Computed values

According to WC, ZnMgO2 (space group P4/mmm) (15 GPa) has a computed lowest direct band-gap energy E_dir of 3.554 eV. When ZnMgO2 (alloy, P63mc) is measured, the band gap is 4.5 eV (film).
According to HSE12s, ZrBi2SrO6 (space group R3) (6 GPa) has a computed lowest direct band-gap energy E_dir of 4.282 eV.
According to optB88-vdW, InKRb2Br4 (space group P2/m) has a computed lowest direct band-gap energy E_dir of 3.163 eV.
At the r2SCAN level, HfBa2Se4 (space group I4/mmm) shows a computed lowest direct band-gap energy E_dir of 1.024 eV.
According to B3PW91, HgBe3Te4 (space group P-43m) (-1.5% isotropic strain within the (110) plane) has a computed lowest direct band-gap energy E_dir of 2.055 eV.
According to LDA, SnMgBr6 (space group R-3) (+1.5% isotropic strain within the (0001) plane) has a computed lowest direct band-gap energy E_dir of 1.085 eV.
According to HSE06, ZrBi2BaO6 (space group R-3) has a computed lowest direct band-gap energy E_dir of 4.070 eV.
At the HSE06 level, HfTiS2Se2 (space group P3m1) shows a computed lowest direct band-gap energy E_dir of 0.904 eV.